DFT results

Mn2TiSn (#225) | DFT (r2SCAN) | unscreened free-carrier plasma energy ħω_p: 3.95 eV | energy of the lowest plasmon mode: 15.95 eV | −ε′/ε″ (633 nm): 0.10 | percentage of solar radiation absorbed by an opaque slab: 47 % | fraction of daylight transmitted by a 10-nm-thick film: 26 % | average interband contribution to Im(ε) in the 800–2500 nm range: 25
Y2RuZn2 (Immm), 99Ru Mössbauer spectrum | DFT (r2SCAN) | isomer shift (IS) at the Ru site relative to Ru metal: -0.18 mm/s | quadrupole coupling eQV_zz at the Ru site: -0.97 mm/s | Vzz(Ru): -12.5 ×10²¹ V/m² | Ru-site field-gradient asymmetry parameter: 0.40
C9H14Cl6N2O4 (#4) | r²SCAN+rVV10 | average volume per atom: 11.5 Å³ per atom; vs experiment: volume = 12.39 Å³/atom (293 K, diffraction)
AcCmZr2O7 (#74) | DFT (r2SCAN) | conduction-band effective mass: 0.66 m_0
CsPu2F8 (#12) | r²SCAN+U | enthalpy of formation: -3.90 eV/atom
LaInSnBi (#47) | r²SCAN+rVV10 | shear modulus: 27.2 GPa | modulus of elasticity: 70.7 GPa | ν: 0.30 | calculated density: 8.53 g/cm3 | bulk modulus −V(∂P/∂V): 57.9 GPa | universal anisotropic index: 0.44
GaGe2Sb (I-42d) | r²SCAN+rVV10 | bulk modulus −V(∂P/∂V): 59.7 GPa
K2BeH4 (#62) | DFT (r2SCAN) | distance to the convex hull: 0.0 meV per atom | cohesive energy (E_coh): 2.50 eV/atom | calculated density: 1.51 g/cm3